When orthorhombic CdAgPO4 [Cmcm, No. 63] (-1% biaxial strain in the (001) plane) is calculated with DFT (PBEsol), the maximum distance from P to its first-shell neighbors is 1.575 Å and the ε⊥ (normal to the (001) plane) is 1.094 %. When a sheet of TiSeTe (on the lattice of HfSeTe) is calculated with DFT (PBEsol), the electronic DOS in a window of about ±0.2 eV centered on the Fermi energy is 0.265 states/eV per atom. We ran DFT (PBEsol) on a sheet of GeYSbSe4 and found that its theoretical E_gap is 1.20 eV. Experiment gives Si3N4 (P63/m) a formation enthalpy of -828 kJ/mol, or -1.226 eV/atom (powder, 298.15 K, fluorine combustion calorimetry). We ran SevenNet-0 (machine-learned potential) on β-trisilicon tetranitride [P6_3/m, No. 176] (started as P63) and found that its ΔEf is -1.15 eV per atom. When a sheet of ordered In0.5Ga0.5S0.5Se0.5 is calculated with DFT (PBE), the lowest zone-center optical phonon frequency (negative if imaginary) is 47.62 cm^-1. We ran DFT (PBE) on hexagonal Tm2Mn12GaGe11 [P6mm, No. 183] and found that its ΔEf is -0.30 eV per atom. We ran DFT (PBE) on tetragonal MnPt2Ni9 [P4/mmm, No. 123] and found that its theoretical E_gap is 0.00 eV. We ran DFT (PBEsol) on rhombohedral magnesium germanium nitride [R3m, No. 160] and found that its lowest zone-center optical phonon frequency (negative if imaginary) is 150.5 cm^-1. When orthorhombic Ga2AlSb3 [Imm2, No. 44] (+1.2% biaxial strain in the (001) plane) is calculated with DFT (PBE), the maximum distance from Ga to its first-shell neighbors is 2.706 Å and the ε⊥ (normal to the (001) plane) is -1.070 %. We ran rSCAN on Nb2Ti6Si7Ge [Pmmm] (at 4 GPa) and found that its electronic DOS in a window of about ±0.4 eV centered on the Fermi energy is 0.543 states/eV per atom. Experiment gives Si0.5Ge0.5 (alloy, amorphous) an optical gap of 1.43 eV (film, hydrogenated a-Si,Ge:H, about 50 at.% Ge, magnetron sputtered, Tauc plot). We ran GFN1-xTB (tight binding) on SiGe [R3m] (-0.5% biaxial strain in the (11-20) plane) and found that its theoretical E_gap is 0.22 eV. We ran DFT (r2SCAN) on cubic diindium monoxide [Pn-3m, No. 224] and found that its lowest zone-center optical phonon frequency (negative if imaginary) is -84.86 cm^-1.